| Compound | Space group | System | Theory | Remark | Result | experimental value |
|---|---|---|---|---|---|---|
| Ag2HgSiS4 | Pmn2_1 | under biaxial strain of -4.5% in the (001) plane | r²SCAN | - | median photon energy of the optical transitions 5.503 eV; strain energy 22.54 meV/atom; avg. in-plane stress (+ = tension) -3.395 GPa | - |
| Na3AlF6 | I4/mmm | at 10 GPa | HSE06+BSE | - | EB of the lowest-lying direct exciton 1.845 eV; first bright exciton energy EX 6.514 eV; n(589 nm) with excitonic effects 1.386 | Na3AlF6 (P21/c) at ambient pressure: refractive index = 1.35 (at 5000 nm) |
| PtAg | R-3m | at 7.5 GPa | r²SCAN | - | density of states within about 0.2 eV of the Fermi energy 0.585 states/eV per atom; mean magnitude of the group velocity on the Fermi surface 6.094 10⁵ m/s | - |
| SnZnSe2 | P3m1 | - | HSE06+D3(BJ) | - | calculated Eg (direct) 0.856 eV; harmonic average of the effective mass of holes over crystal directions 0.236 m0 | - |
| Ta2WMoN4 | P3m1 | - | r²SCAN | - | volume 10 Å³ per atom | - |
| Ta2SiSeTe | P3m1 | - | r²SCAN+D3(BJ) | - | volume 22 Å³ per atom | - |
| MgZnCu2N | P4/mmm | - | HSEsol | - | calculated Eg 0.0 eV | - |
| BeMgO2 | I-42d | - | LDA | - | C33 164.6 GPa; C44 134.2 GPa; VRH Poisson's ratio 0.314; vL (polycrystal) 9.218 km s⁻¹; speed of sound (shear waves, polycrystal) 4.803 km s⁻¹; Debye temperature (elastic) 776.9 K | - |
| TiCoAl | P-62m | - | PBEsol | - | volume 13 Å³ per atom | - |
| Sc2In3AlN6 | P3m1 | +2.4% biaxial strain in the (0001) plane | DD-r²SCANH | - | calculated Eg 2.3 eV | - |
| Hf6Zn4InPb | I4/mmm | under biaxial strain of +3% in the (001) plane | HSEsol | - | calculated Eg 0.0 eV | - |
| Rb4TeSSe4 | Cm | under biaxial strain of +2.4% in the (100) plane | r²SCAN | - | volume 36 Å³ per atom | - |
| Hf2NbAl | Cmcm | -1% axial strain in the [001] direction | r²SCAN | - | maximum distance from Hf to its first-shell neighbors 3.319 Å; ⟨ε⊥⟩ 0.296 % | - |
| Cs2InCl5 | P4/mmm | - | TPSS | - | electron effective mass m* 0.70 m0 | - |
| Ta2CrFeRu2 | C2/m | +4.5% uniaxial strain along [100] | PBEsol | - | density of states within about 0.2 eV of the Fermi energy 1.110 states/eV per atom; DOS spin polarization near EF -12.29 %; largest single-site spin moment (m_max) 1.417 μB; strain energy 25.40 meV/atom; uniaxial normal stress (compression negative) 12.39 GPa | - |
| Sc2Fe2CoAl | C2/m | -1% biaxial strain in the (100) plane | PBEsol | - | volume 14 Å³ per atom | - |
| NaTaO3 | Cmcm | - | PBEsol | doubtful | electron effective mass m* 0.45 m0 | - |
| Ba4Sr3MgSi4 | Pm | - | HSE06 | - | length of lattice vector a 8.472 Å; cell parameter along the b axis 5.093 Å; lattice parameter c 9.478 Å; calculated density 3.854 g/cm3; average nearest-neighbour interatomic distance 3.207 Å; lattice parameter β (conventional cell) 91.67 ° | - |
| Au2WS4 | I-42m | - | r²SCAN-L | - | harmonic average of the effective mass of holes over crystal directions 0.662 m0 | - |
| TaWMo2Se8 | P-6m2 | under biaxial strain of +1.5% in the (0001) plane | GFN1-xTB (tight binding) | doubtful: it relaxed to a cell whose proportions differ from the given one's by over 8% | calculated Eg 0.0 eV | - |
| NaCl-type NpS | - | under biaxial strain of +2.4% in the (001) plane | LDA | - | net spin moment 1.9 μ_B/atom | - |
| ordered Sr0.5Ca0.5Te2 | P4/nbm | - | r²SCAN | - | harmonic average of the effective mass of holes over crystal directions 0.341 m0 | - |
| Ba2SnGeO6 | P4/mmm | under biaxial strain of -1.2% in the (001) plane | MACE-MPA-0 (machine-learned potential) | - | volume 13 Å³ per atom | - |
| Zn2Cd2S2TeSe | P4/mmm | - | PBEsol | - | volume 21 Å³ per atom | - |
| Ni3Se4 | C2/m | on the lattice of Pd3Se4 | r²SCAN+rVV10 | - | density of states within about 0.2 eV of the Fermi energy 0.699 states/eV per atom | - |
| TeSe2 | P41212 | - | HSE06 | - | calculated Eg (direct) 1.570 eV; median photon energy of the optical transitions 3.118 eV | - |
| GaAlNBi | Pmn2_1 | under biaxial strain of +1.2% in the (010) plane | r²SCAN+D3(BJ) | - | density of states within about 0.2 eV of the Fermi energy 0.290 states/eV per atom; strain energy 2.865 meV/atom; avg. in-plane stress (+ = tension) 1.950 GPa | - |
| K2PtI6 | P4/mnc | - | PBEsol | - | volume 36 Å³ per atom | volume = 37.90 Å³/atom (diffraction) |
| Ti3Nb2V2N7 | R3m | at 10 GPa | LAK | - | density of states within about 0.4 eV of the Fermi energy 0.540 states/eV per atom | - |
| GeSc2Se2Te2 | R-3m | - | SevenNet-l3i5 (machine-learned potential) | - | E_form -0.6 eV/atom | - |
| SnPt4S7Se3 | P3m1 | - | r²SCAN+D3(BJ) | - | volume 20 Å³ per atom | - |
| C3H6N8 | P-1 | under biaxial strain of +1% in the (001) plane | rVV10 | - | calculated Eg (direct) 3.865 eV | - |